Calculated properties

DFT (r2SCAN) predicts that tetragonal Cs₂BaSrBi₂ (space group #115) has a volume of 53 Å3/atom.
DFT (r2SCAN) gives rhombohedral Zr₃Bi₂ (space group #166) a volume of 26 Å3/atom.
DFT-PBEsol gives CrB-type MoB (biaxial ε_∥ = +0.5%, (010) plane) a volume of 10 Å3/atom. In the lab, unstrained MoB (I41/amd) shows a volume of 10.23 Å³/atom (diffraction).
hybrid DFT (HSE06) predicts that orthorhombic SiZr₂TiO₈ (space group #35) has a volume of 11 Å3/atom.
PET-OMat-S (machine-learned potential) gives monoclinic Y₂Se₃ (space group #12) a volume of 29 Å3/atom.
MACE-MPA-0+D3(BJ) (machine-learned potential) gives trigonal RhPCl₂ (space group #156) a volume of 20 Å3/atom.
DFT-PBEsol predicts that BaZrP2 (space group R-3m) has a volume of 24 Å3/atom.
PET-OMAD-S (machine-learned potential) gives monoclinic Ga₂Si₂O₇ (space group #12) a volume of 10 Å3/atom.
hybrid DFT (HSE06) gives rhombohedral Pt₂Cu₃ (space group #166) (biaxial ε_∥ = +2.4%, (0001) plane) a volume of 14 Å3/atom.
DFT (r2SCAN) predicts that tetragonal Cs₂Rb₂OBr₂ (space group #139) has a volume of 39 Å3/atom.
DFT-PBEsol predicts that tetragonal GdVO₄ (space group #125) (under uniaxial strain of -3% in the [110] direction) has a volume of 12 Å3/atom. As measured, unstrained GdVO4 (I41/amd) has a volume of 13.63 Å³/atom (diffraction).
hybrid DFT (HSE06) predicts that tetragonal BaRu₂GeAs (space group #107) has a volume of 21 Å3/atom.